First-principles data

## WCo4Al5 [P4/mmm]
r2SCAN+rVV10 results
V/N: 12.0 Å^3/atom

## Zr₂CaBaO₆ [Amm2, no. 38]
GGA-PBEsol results
calculated energy band gap: 3.35 eV

## WTaGe [P-62m, no. 189]
DFT-LDA results
remark: doubtful: it includes the strain energy of another functional's geometry
formation energy: -0.18 eV per atom

## Mg₃S₂Se [Cm, no. 8]
TM results
V/N: 23.5 Å^3/atom

## ZnBa₂O₂Cl₂ [C2/m, no. 12]
GGA-PBEsol results
formation energy: -2.30 eV per atom

## hexagonal Laves phase Co₃Mn₂Ge, (11-20) in-plane biaxial strain of -1%
PBEsol+DMFT results
long-time d-shell moment in the paramagnet (maximum over sites): 3.586 μB
largest equal-time local magnetic moment of any d shell: 3.736 μB

## ScNiBi2 [P4/nmm]
r2SCAN meta-GGA results
density of electronic states g(E) within roughly 0.2 eV on either side of the Fermi level: 0.590 states/eV per atom

## Na2SeO4 [Cmcm], -0.75% uniaxial strain along [010]
PET-OMat-S (machine-learned potential) results
V/N: 14.5 Å^3/atom
measured: unstrained Na2SeO4 (Fddd): volume 13.94 Å³/atom (diffraction)

## BaSb2O6 [C2/c]
SevenNet-0 (machine-learned potential) results
Hill-averaged shear modulus G_H: 26.93 GPa
aggregate Young's modulus Y (VRH): 73.90 GPa
Voigt-Reuss-Hill Poisson ratio ν_VRH: 0.372
longitudinal sound velocity v_l (polycrystalline): 4.907 km s⁻¹
polycrystalline transverse sound velocity: 2.216 km s⁻¹
Debye temperature (elastic): 295.0 K

## CdPdMnTi [Pmmm, no. 47], (010) in-plane biaxial strain of -0.75%
r2SCAN meta-GGA results
remark: doubtful
total magnetic moment per atom: 0.37 μ_B/atom

## R-13 (CClF₃) [Cmc2₁, no. 36], P = 1 GPa
rVV10 results
V/N: 14.3 Å^3/atom

## Ga₂Ni₄YLa [P-6m2, no. 187], (0001) in-plane biaxial strain of +1.2%
r2SCAN meta-GGA results
density of electronic states g(E) within roughly 0.2 eV on either side of the Fermi level: 0.601 states/eV per atom
elastic strain energy: 3.088 meV per atom
average in-plane stress (σ_xx + σ_yy)/2 (tensile > 0): 2.338 GPa

## Ga₄N₂PAs [P3m1, no. 156], 20% unlike-species pairs, P3m1 ordering
HSE06 hybrid DFT results
remark: doubtful: it includes the strain energy of another functional's geometry
E_rel (reference: P3m1 ordering, 40% unlike pairs): -23.80 meV per atom

## Ag₃Co₆Ru [P3m1, no. 156], under uniaxial strain of +2.4% in the [1-100] direction
MACE-MPA-0 (machine-learned potential) results
elastic strain energy: 4.872 meV per atom
uniaxial stress σ (positive in tension): 4.716 GPa

## rock-salt TaC [Fm-3m], -1.2% biaxial strain in the (111) plane
LAK results
V/N: 11.2 Å^3/atom
measured: unstrained TaC (Fm-3m): volume 11.04 Å³/atom (diffraction)

## Cu4LiAl [C2/m], +2% uniaxial strain along [001]
HISS results
remark: doubtful: it relaxed to a cell whose proportions differ from the given one's by over 8%
density of electronic states g(E) within roughly 0.2 eV on either side of the Fermi level: 0.223 states/eV per atom
elastic strain energy: 1.072 meV per atom
uniaxial stress σ (positive in tension): 1.051 GPa

## Fe₃N₂ [R-3c, no. 167], all spins aligned parallel
DFT-LDA results
density of electronic states g(E) within roughly 0.2 eV on either side of the Fermi level: 1.082 states/eV per atom
near-E_F spin polarization: -23.25 %
maximum site-projected spin moment: 0.215 μB

## ordered Mg₀.₂₅Zn₀.₇₅Po [P-43m, no. 215]
HSE06 hybrid DFT results
formation energy: -0.48 eV per atom

## Pt₃V₂ [Immm, no. 71], (100) in-plane biaxial strain of -1.5%
r2SCAN meta-GGA results
density of electronic states g(E) within roughly 0.2 eV on either side of the Fermi level: 0.805 states/eV per atom
elastic strain energy: 11.64 meV per atom
average in-plane stress (σ_xx + σ_yy)/2 (tensile > 0): -8.704 GPa

## YGe₃ [Cmcm, no. 63]
r2SCAN meta-GGA results
density of electronic states g(E) within roughly 0.2 eV on either side of the Fermi level: 0.292 states/eV per atom
Hill-averaged shear modulus G_H: 59.37 GPa
aggregate Young's modulus Y (VRH): 143.0 GPa
Voigt-Reuss-Hill Poisson ratio ν_VRH: 0.204
longitudinal sound velocity v_l (polycrystalline): 5.092 km s⁻¹
polycrystalline transverse sound velocity: 3.104 km s⁻¹

## MnTlF₆ [R-3, no. 148]
GGA-PBEsol results
density of electronic states g(E) within roughly 0.2 eV on either side of the Fermi level: 0.390 states/eV per atom
near-E_F spin polarization: 8.92 %
Hill-averaged shear modulus G_H: 12.01 GPa
aggregate Young's modulus Y (VRH): 21.32 GPa
C11: 19.84 GPa
C12: -12.86 GPa

## Al₄Co₃Ru [P4/mmm, no. 123]
PET-OMat-S (machine-learned potential) results
V/N: 12.1 Å^3/atom

## CaSr₂B₆O₁₂ [R-3, no. 148]
GGA-PBEsol results
V/N: 11.6 Å^3/atom

## GaAuPdBa [R3m, no. 160], cell parameters taken from BaPdCuGa
GGA-PBEsol results
C13: 52.34 GPa
C33: 94.01 GPa
C44: 18.91 GPa
Voigt-Reuss-Hill Poisson ratio ν_VRH: 0.349
longitudinal sound velocity v_l (polycrystalline): 3.414 km s⁻¹
polycrystalline transverse sound velocity: 1.643 km s⁻¹

## Ge₆Se₅Te [C2/m, no. 12], under uniaxial strain of -1.5% in the [100] direction
PET-MAD-S 1.6 (machine-learned potential) results
elastic strain energy: 0.936 meV per atom
uniaxial stress σ (positive in tension): -0.835 GPa

## InTlBr6 [R-3]
GGA-PBEsol results
formation energy: -0.75 eV per atom

## Ni₇Mn [P4/mmm, no. 123]
GGA-PBEsol results
V/N: 10.6 Å^3/atom

## CoRu₈ [I4/mmm, no. 139], cell parameters taken from Fe₈Co
r2SCAN meta-GGA results
mean distance to the closest neighbouring atom: 2.431 Å
average distance from the Ru site to its 8 nearest neighbors: 2.479 Å

## SnCoIrCr [F-43m, no. 216]
GGA-PBEsol results
density: 12.29 g/cm³
mean distance to the closest neighbouring atom: 2.646 Å
unit-cell edge length a: 6.110 Å
average distance from the Cr site to its 8 nearest neighbors: 2.646 Å

## CdLi₂GeTe₄ [I-42m, no. 121]
GAM results
formation energy: -0.41 eV per atom

## CrAl [Fd-3m], -1.5% biaxial strain in the (110) plane
GGA-PBEsol results
density: 5.282 g/cm³
mean distance to the closest neighbouring atom: 2.496 Å
d_min(Al–first shell): 2.513 Å
maximum distance from Al to its first-shell neighbors: 2.541 Å
out-of-plane strain normal to (110): 1.038 %

## Ni₇Ta [Fm-3m, no. 225], under uniaxial strain of +1.5% in the [110] direction
EAM (force field) results
V/N: 11.5 Å^3/atom